Nb6Mn6BeSi5 (space group P-62m) was studied in r²SCAN, where its bulk elastic modulus equals 163 GPa.
cobalt tantalate (CoTa2O6) (space group P42/mnm) was studied in r2SCAN+U, where its bulk elastic modulus equals 207 GPa.
BaTi2Te4 (space group C2/m) was studied in r²SCAN, where its bulk elastic modulus equals 28 GPa.
Within r²SCAN, Ni4Co4RhS8 (space group F-43m) is found to have a bulk elastic modulus of 91 GPa.
HfPtSi (space group Pnma) was studied in r²SCAN, where its bulk elastic modulus equals 206 GPa.
Cu3Ti-type Cu3Sn was studied in r²SCAN, where its bulk elastic modulus equals 125 GPa. When Cu3Sn (Pmmn) is measured, the bulk modulus is 113.8 GPa (ultrasonic pulse-echo).
Re2Si (space group Cmcm) was studied in r²SCAN, where its bulk elastic modulus equals 332 GPa.
Within r²SCAN, Hf3Pd4P4 (space group Pm) is found to have a bulk elastic modulus of 153 GPa.
A-site-ordered perovskite BiCu3Fe4O12 was studied in r2SCAN+U, where its bulk elastic modulus equals 207 GPa.
Within r2SCAN+U, Cu3MnO4 (space group Cc) is found to have a bulk elastic modulus of 173 GPa.
Within r²SCAN, NbVO5 (space group Pmn21) is found to have a bulk elastic modulus of 124 GPa.
MoMn3Si2C2 (space group P3m1) was studied in r²SCAN, where its bulk elastic modulus equals 197 GPa.
Within r2SCAN+U+rVV10, CuVO3 (space group R3c) is found to have a bulk elastic modulus of 150 GPa.
Co2PdPtGe2 (space group Amm2) was studied in GGA-PBEsol, where its bulk elastic modulus equals 194 GPa.
ScZrMn3Co (space group Cmc21) was studied in r²SCAN, where its bulk elastic modulus equals 88 GPa.
Ni7O8 (space group Fm-3m) was studied in r2SCAN+U, where its bulk elastic modulus equals 191 GPa.
Within r²SCAN, Ga2IrO6 (space group C2) is found to have a bulk elastic modulus of 200 GPa.
Mn ferrite (MnFe2O4) (space group Imma) was studied in r2SCAN+U, where its bulk elastic modulus equals 182 GPa. When MnFe2O4 (spinel, Fd-3m) is measured, the bulk modulus is 185 GPa.
Y9Sb7O24 (space group R3m) was studied in r²SCAN, where its bulk elastic modulus equals 87 GPa.
Ti3TaFe4Sb4 (space group P-43m) was studied in r²SCAN, where its bulk elastic modulus equals 117 GPa.
Within r2SCAN+U, bismuth chromite (BiCrO3) (space group C2/c) is found to have a bulk elastic modulus of 140 GPa.
Cd6TeSe5 (space group P3m1) was studied in r2SCAN+rVV10, where its bulk elastic modulus equals 52 GPa.
TiVMn4Al2 (space group P4/mmm) was studied in r²SCAN, where its bulk elastic modulus equals 85 GPa.
Within r²SCAN, LiMn2Zn (space group F-43m) is found to have a bulk elastic modulus of 61 GPa.